{"compound": "S1 Ti1(110) slab", "space_group": "No. 109", "system": "11.3 Å thin film", "method": "rev-vdW-DF2", "electron affinity (EA) [eV]": 3.48}
{"compound": "Nb1 Pd12 Ta1 Zn2", "space_group": "No. 139", "method": "PET-MAD-S 1.6 (machine-learned potential)", "v_t (polycrystal) [km s⁻¹]": 2.520, "Debye temperature from elastic constants [K]": 340.2}
{"compound": "Ag2 Bi1 Cs4 P1", "space_group": "No. 38", "system": "neutral Cs interstitial (Cs_i), 32 atoms per supercell, pure elements as reference", "method": "r²SCAN", "remark": "doubtful", "formation enthalpy [eV]": 1.90}
{"compound": "La1 Mg1 Sn1(100) slab", "space_group": "No. 129", "system": "13.8 Å thin film", "method": "HISS", "electronic DOS in a window of about ±0.2 eV centered on the Fermi energy [states/eV per atom]": 0.601}
{"compound": "Ag2 Al1 Ga1 Se4", "space_group": "No. 7", "method": "LDA", "remark": "doubtful: it includes the strain energy of another functional's geometry", "ΔE_f [eV per atom]": -0.46}
{"compound": "Al1 Cu1 Pd2(100) slab", "space_group": "No. 139", "system": "8.0 Å thin film", "method": "PBEsol", "surface formation energy [J/m^2]": 1.86}
{"compound": "stannite-type CuMn2InSe4", "space_group": "I-42m", "method": "r²SCAN+rVV10", "largest local magnetic moment (spin contribution) [μ_B]": 4.330}
{"compound": "Pd3Sb2S2", "space_group": "I213", "system": "neutral Pd-on-Sb antisite, 28-atom cell", "method": "MS1", "remark": "doubtful: the cells may differ in a second way, such as a distortion that only some of them made, so their differences needn't come from the stated change", "electronic DOS in a window of about ±0.4 eV centered on the Fermi energy [states/eV per atom]": 0.322}
{"compound": "Ca2Pd3Pt3Al4", "space_group": "Cmmm", "method": "SevenNet-0 (machine-learned potential)", "Debye temperature from elastic constants [K]": 277.6}
{"compound": "Ce1 Cu2 Si2(100) slab", "space_group": "No. 139", "system": "8.1 Å thin film", "method": "r²SCAN", "remark": "doubtful", "electronic DOS in a window of about ±0.2 eV centered on the Fermi energy [states/eV per atom]": 1.513}
{"compound": "Br1 P1 Zn2", "space_group": "No. 122", "system": "neutral antisite P on the Br sublattice (P_Br), 32-atom simulation cell", "method": "HISS", "calculated largest E_g near the Fermi energy [eV]": 2.491, "calculated ε(lowest unoccupied) − ε(highest occupied) [eV]": 0.000, "largest local magnetic moment (spin contribution) [μ_B]": 0.548}
{"compound": "Co1 Fe3 Ni2 Ru1", "space_group": "No. 38", "method": "PET-OMat-S (machine-learned potential)", "volume per atom [Å³/atom]": 11.8}
{"compound": "Al2 In1 N4 Sc1", "space_group": "No. 25", "system": "substitutional Cd impurity at the Al site (Cd_Al) (site 1 of 2), 1 of 8 replaced", "method": "LDA", "remark": "doubtful", "cell spin magnetic moment [μ_B]": 0.246, "largest local magnetic moment (spin contribution) [μ_B]": 0.033}
{"compound": "F3 K1 Mn1", "space_group": "No. 62", "system": "substitutional O impurity at the F site (O_F) (3-fold site), dopant: O, 8.33%", "method": "r²SCAN+rVV10", "remark": "not the ground state", "calculated largest E_g near the Fermi energy [eV]": 1.098, "calculated ε(lowest unoccupied) − ε(highest occupied) [eV]": 0.114}
{"compound": "F6 Sr1 W1", "space_group": "No. 5", "method": "PBEsol", "spectral reflectance at 589 nm [%]": 4.989, "real part of the complex refractive index at 589 nm": 1.575, "extinction coefficient at 589 nm": 0.003, "real part of the complex refractive index at 193 nm": 2.357}
{"compound": "Al2 Fe3 Si1(10-10) slab", "space_group": "No. 194", "system": "12.4 Å thin film", "method": "PBEsol", "magnetic moment [μB per atom]": 0.75}
{"compound": "O3 Pb2(001) slab", "space_group": "No. 14", "system": "14.4 Å thin film", "method": "r²SCAN+rVV10", "calculated band-gap energy [eV]": 1.32}
{"compound": "Mo2 S1 Se1 Te2", "system": "neutral Te monovacancy (V_Te) (site 2 of 2) in a sheet, 36-atom simulation cell", "method": "r²SCAN", "remark": "doubtful", "ionization potential (IP) [eV]": 5.33}
{"compound": "Co2 Cu3 Pd1 Sn2", "space_group": "No. 69", "method": "r²SCAN", "electronic DOS in a window of about ±0.4 eV centered on the Fermi energy [states/eV per atom]": 0.408, "spin polarisation in the vicinity of the Fermi level [%]": -23.89, "largest local magnetic moment (spin contribution) [μ_B]": 1.766}
{"compound": "Au1 P1 Sr1(100) slab", "space_group": "No. 119", "system": "8.6 Å thin film", "method": "r²SCAN", "electronic DOS in a window of about ±0.2 eV centered on the Fermi energy [states/eV per atom]": 0.356}
{"compound": "Mo2SSe2Te", "system": "neutral Se vacancy (site 1 of 2) in a sheet, 36-atom cell", "method": "HISS", "remark": "doubtful", "electron affinity (EA) [eV]": 3.78}
{"compound": "Ga5 In1 P6", "space_group": "No. 146", "method": "HSE06", "calculated largest E_g near the Fermi energy [eV]": 2.084, "calculated ε(lowest unoccupied) − ε(highest occupied) [eV]": 2.084}
{"compound": "cubic quadruple perovskite LaMn7O12", "method": "PBEsol+U", "electronic DOS in a window of about ±0.4 eV centered on the Fermi energy [states/eV per atom]": 0.150, "spin polarisation in the vicinity of the Fermi level [%]": 100, "largest local magnetic moment (spin contribution) [μ_B]": 4.028, "expt.": "LaMn7O12 (monoclinic quadruple perovskite I2/m, C2/m): ordered moment 3.86 μB (for Mn, 1.5 K, neutron powder diffraction)"}
{"compound": "F2 H1 Na1(001) slab", "space_group": "No. 58", "system": "5.2 Å thin film", "method": "SevenNet-0 (machine-learned potential)", "surface formation energy [J/m^2]": 0.32}